Simulation summary

[rSCAN] NiCoSi4 (P4/mmm) (remark: doubtful: it includes the strain energy of another functional's geometry): ΔHf = -0.42 eV per atom
[r2SCAN+rVV10] PdPtGe2 (Pmn2_1) (remark: doubtful: it includes the strain energy of another functional's geometry): ΔHf = -0.48 eV per atom
[MACE-MPA-0 (machine-learned potential)] NiCoPd2Ge2Si2 (Pm), (1,1) superlattice: ΔHf = -0.38 eV per atom
[LDA] alpha-SnCsBr3: ΔHf = -1.50 eV per atom
[vdW-DF-C09] BiLi2SbS4 (P4/mmm), (1,1) superlattice: ΔHf = -0.86 eV per atom
[rSCAN] GaInSb2 (P3m1) (remark: doubtful: it includes the strain energy of another functional's geometry): ΔHf = -0.21 eV per atom
[PBE+D3(BJ)] Bi2Se2Te, freestanding sheet: ΔHf = -0.23 eV per atom
[PBE] ZrPtGe (F-43m) (remark: doubtful: it includes the strain energy of another functional's geometry): ΔHf = -0.97 eV per atom
[AM05] SnMgAg2Y2 (P3m1), (2,2) superlattice (remark: doubtful: it includes the strain energy of another functional's geometry): ΔHf = -0.38 eV per atom
[PET-MAD-S 1.6 (machine-learned potential)] 2H-GaSb: ΔHf = -0.22 eV per atom [experiment: GaSb (F-43m): formation enthalpy = -41.9 kJ/mol, or -0.217 eV per atom]
[revPBE] MnP-type PtGe (Pnma) (remark: doubtful: it includes the strain energy of another functional's geometry): ΔHf = -0.45 eV per atom [experiment: formation enthalpy = -91 kJ/mol (by direct synthesis calorimetry)]
[MACE-MPA-0 (machine-learned potential)] cubic HfSrO3: ΔHf = -3.52 eV per atom [experiment: HfSrO3 (Pnma): formation enthalpy = -1784 kJ/mol (298 K, Kubaschewski's thermochemical tables)]
[PBEsol] NbAgO3 (R-3c): ΔHf = -1.93 eV per atom
[PET-OMat-S (machine-learned potential)] WTaCN (P3m1), (2,2) superlattice: ΔHf = -0.07 eV per atom
[r²SCAN] Sn8AuPd (C222): ΔHf = -0.06 eV per atom
[PET-MAD-S 1.6+D3(BJ) (machine-learned potential)] Sb2STeI2 (Pmn2_1): ΔHf = -0.45 eV per atom